Computed values

## Ag3AuTe2 (space group P21)
DFT-PBE results
volume per atom: 24.4 Å³ per atom
experimental value: Ag3AuTe2 (I4132): volume 23.37 Å³/atom (diffraction)

## ZnRb<sub>3</sub>P<sub>2</sub>H (space group Cm)
DFT-HSE06 results
computed band-gap energy: 1.89 eV

## BaSiH<sub>2</sub> (space group Pnma)
DFT-PBEsol results
volumetric mass density: 4.06 g/cm^3
DOS at E<sub>F</sub>: 0.11 per eV per atom

## CrTi<sub>2</sub>H<sub>6</sub> (space group P-3m1)
DFT-PBE results
volumetric mass density: 4.19 g/cm^3
energy above the lowest-energy combination of other phases: 20 meV atom⁻¹
crystal binding energy relative to isolated atoms: 3.45 eV atom⁻¹
DOS at E<sub>F</sub>: 0.30 per eV per atom